Computed values

Task: estimate the r2SCAN+U result for NiMo2O6 (space group P42/mnm).
Answer: modulus of rigidity 95 GPa and Young's modulus E 247 GPa

Q: What does DFT-r2SCAN give for Co6PdPt (space group Fm-3m, No. 225)?
A: The compression modulus is 205 GPa.

Q: What does DFT-r2SCAN give for InW4O4 (space group R-3m, No. 166)?
A: The atomic volume is 16 A^3/atom.

Q: What does r2SCAN+rVV10 give for CuMgCrTe3 (space group R3m, No. 160)?
A: The formation enthalpy is -0.5 eV/atom.

Q: What does r2SCAN+U give for Mg7NiMn6O14 (space group P4mm, No. 99)?
A: The compression modulus is 164 GPa.

Experimentally, AuPS4 (P-1) has a volume of 26.50 Å³/atom (diffraction).
Task: estimate the rev-vdW-DF2 result for AuPS4 (space group P-1, No. 2).
Answer: atomic volume 25 A^3/atom

Q: What does DFT-r2SCAN give for Sb2SiS6 (space group C2/c, No. 15)?
A: The atomic volume is 27 A^3/atom.

Measurements on CuAlS2 (I-42d) find a density of 3.47 g/cm³ (chalcopyrite).
Q: What does r2SCAN+rVV10 give for chalcopyrite copper aluminum disulfide?
A: The density ρ is 3.53 g cm⁻³, the energy relative to competing phases is -53 meV per atom and the atomization energy per atom is 4.48 eV/atom.